compound	symmetry	measured	functional	remark	result
Rh2TeS2	Pbcn	-	DFT-r2SCAN	-	heat of formation -0.46 eV per atom
monoclinic Zn2CoMnO4	Pc	-	r²SCAN+U+rVV10	-	maximum atomic magnetic moment μ_max 3.96 μ_B; volume magnetization μ_0M 0.00 T; energy of the lowest non-ferromagnetic order relative to the ferromagnetic state -99 meV per magnetic atom
Li3SrMnN3	R-3	volume 11.82 Å³/atom (diffraction)	DFT-PBE	-	atomic volume 11.7 Å^3/atom
orthorhombic LaFeO3	Pnma	density 6.63 g/cm³ (orthorhombic)	DFT-r2SCAN	-	mass density 6.64 g/cm³; formation energy ΔE_cp relative to the most competing phases -70 meV atom⁻¹; cohesive energy E_c 6.21 eV per atom
rhombohedral Mn2Ni2Ga	R-3m	-	DFT-r2SCAN	-	net magnetization 0.00 μ_B/atom
triclinic BaCuNiO3	P-1	-	DFT-r2SCAN	the magnetic order is undecided	maximum atomic magnetic moment μ_max 0.72 μ_B; volume magnetization μ_0M 0.00 T; spin polarization ratio at the Fermi energy (absolute value) 81 %; energy of the lowest non-ferromagnetic order relative to the ferromagnetic state -0.5 meV per magnetic atom
hexagonal TiNb3S6	P6322	-	DFT-PBE	-	mass density 4.74 g/cm³; formation energy ΔE_cp relative to the most competing phases -18 meV atom⁻¹; cohesive energy E_c 5.74 eV per atom; density of states at the Fermi level 0.51 per eV per atom
triclinic RbHSO4	P1	-	QSGW	-	minimum vertical gap E_g,dir in qsGW 10.93 eV
tetragonal LiSc2Si2	P4/mbm	-	DFT-PBE	-	heat of formation -0.63 eV per atom
cubic BeAl2S4	Fd-3m	-	DFT-HSE06	-	computed smallest valence-to-conduction band separation at the same k-point 3.20 eV
trigonal ordered Cs1.5K1.5As	P3m1	-	DFT-PBE	-	atomic volume 44.5 Å^3/atom
tetragonal TiNb4	I4/m	-	DFT-r2SCAN	-	bulk modulus 159 GPa; elastic shear modulus 23 GPa; Young modulus 67 GPa